- nickel monoboride (NiB) (I41/amd): SCAN formation energy -0.24 eV per atom; vs experiment: NiB (Cmcm): formation enthalpy = -46 kJ/mol (quoted from thermochemical reference data)
- Pb4CdS5 (R-3m): PET-OMAD-S (machine-learned potential) formation energy -0.54 eV per atom
- Sr4ZnCdBi4 (Cm): MACE-MPA-0 (machine-learned potential) (remark: without LO-TO splitting) highest-frequency Γ mode without LO–TO splitting 129 cm-1
- ZnC4H4Se2S2 (C2): PET-MAD-S 1.6 (machine-learned potential) atomic volume 17.9 Å³/atom